First-principles data

Task: estimate the r2SCAN result for Cd<sub>5</sub>MgS<sub>6</sub> (C2/m) (remark: without LO-TO splitting).
Answer: top zone-centre optical mode 285 1/cm

In the lab, CdS (F-43m) shows a highest zone-centre phonon of 246 cm⁻¹ (film, 4.1 nm, 100 K, in situ resonant Raman).
Q: What does AM05 give for wurtzite CdS (P63mc) (+1% uniaxial strain along [0001]) (remark: without LO-TO splitting)?
A: The top zone-centre optical mode is 290 1/cm.